AlGa3P2Sb2(11-20) surface in R3m, #160, thickness t = 4.1 Å by PBEsol => E_vac − E_VBM 5.31 eV
CoSeBr in C2/m, #12, two-dimensional crystal, 3L by HSE06 => E_vac − E_VBM 6.32 eV
HgCd2SSe2(0 1 0) surface in Cmc2_1, #36, thickness t = 7.4 Å by TASK => E_vac − E_VBM 5.88 eV
CdBeSe2(1 0 0) surface in Pna2_1, #33, thickness t = 16.8 Å by TASK => E_vac − E_VBM 6.10 eV
LaCsTe2(11-20) surface in R-3m, #166, thickness t = 11.7 Å by HSEsol => E_vac − E_VBM 4.52 eV
Pb2CsCl5(1 0 0) surface in Immm, #71, thickness t = 4.3 Å by PBEsol => E_vac − E_VBM 6.18 eV
CaBaAsF, (101)-oriented film, approximately 8 Å thick, indexed in the ordered unit cell, with Cd on the outermost Ca sites by r2SCAN => E_vac − E_VBM 4.11 eV
InCsBr3(10-10) surface in R-3, #148, thickness t = 7.0 Å by PBEsol => E_vac − E_VBM 4.98 eV
Sr5N2S2(1 0 0) surface in C2/m, #12, thickness t = 11.3 Å by optB88-vdW => E_vac − E_VBM 3.36 eV
hexagonal K3Bi in P63/mmc, (0001) surface, 21.7 Å film by HSE06 => E_vac − E_VBM 2.59 eV
CaTlBr3 in P21/m, sheet, 1 layer by HISS+SOC => E_vac − E_VBM 7.32 eV
AlB2N2P(1 0 0) surface in I-4m2, #119, thickness t = 8.9 Å by LDA => E_vac − E_VBM 4.66 eV
FrRb4H5 in Immm, (100) surface, 8.5 Å film by PBEsol => E_vac − E_VBM 3.06 eV
CsZnAs in P-6m2, (11-20) surface, 4.2 Å film by HSE06 => E_vac − E_VBM 3.16 eV
hexagonal LaH3O3(0001) surface, thickness t = 5.7 Å by HSE06 => E_vac − E_VBM 6.48 eV
Cd2NaKSb2(11-20) surface in P-3m1, #164, thickness t = 4.8 Å by HSE06 => E_vac − E_VBM 4.04 eV
AuRbC2(1 1 0) surface in P4/mmm, #123, thickness t = 15.8 Å by HSE06 => E_vac − E_VBM 5.34 eV
MnCa2Br6, point defect S_Br (next to 2 Ca and 1 Mn) in a sheet, 1/18 substitution by LDA => E_vac − E_VBM 6.85 eV
MnSbS2Cl(0 1 0) surface in Pnma, #62, thickness t = 3.8 Å by r²SCAN+rVV10 (remark: not the ground state) => E_vac − E_VBM 6.02 eV
CoSeS(0 0 1) surface in P2_13, #198, thickness t = 5.6 Å by HSE06 (remark: doubtful: this k-mesh is coarse for a metal) => E_vac − E_VBM 5.72 eV
In3Al2P4As in Imm2, (010) surface, 8.1 Å film by HSE06 => E_vac − E_VBM 5.62 eV
AlBa2SiP(0 1 0) surface in P2_1/m, #11, thickness t = 13.0 Å by HSE12 => E_vac − E_VBM 3.21 eV
ZrSe2 in P63mc, sheet, 4 layers by r²SCAN+rVV10 (remark: doubtful) => E_vac − E_VBM 6.00 eV [measured: ZrSe2 (P-3m1): ionisation energy 6.12 eV (single crystal, (001) face, photoemission)]
Bi2Co2TaSc(1 0 0) surface in Pmn2_1, #31, thickness t = 8.6 Å by SG4 => E_vac − E_VBM 4.02 eV
MgCd4Se5 in Cm, (010) surface, 4.3 Å film by r2SCAN => E_vac − E_VBM 6.13 eV
HgCd4S4Te(1 0 0) surface in Imm2, #44, thickness t = 8.5 Å by vdW-DF-cx => E_vac − E_VBM 5.22 eV
GaInYN3, (100)-oriented film, approximately 11 Å thick, indexed in the ordered unit cell, with P on the outermost N sites by HSE06 => E_vac − E_VBM 5.86 eV
Pt2Sn2TiSe10 in C2/m, #12, two-dimensional crystal, 2L by HISS => E_vac − E_VBM 6.33 eV
CaSr3S4(1 1 0) surface in P4/mmm, #123, thickness t = 5.9 Å by HSE06 => E_vac − E_VBM 5.21 eV
Ca2GeP2 in Cmc21, (100) surface, 7.6 Å film by PBEsol => E_vac − E_VBM 3.30 eV
OsBa2H6(1 1 1) surface in Fm-3m, #225, thickness t = 18.4 Å by rVV10 => E_vac − E_VBM 2.74 eV
Fr2VOF5 in I4mm, (100) surface, 9.5 Å film by PBEsol (remark: doubtful: the cell isn't fully relaxed) => E_vac − E_VBM 7.44 eV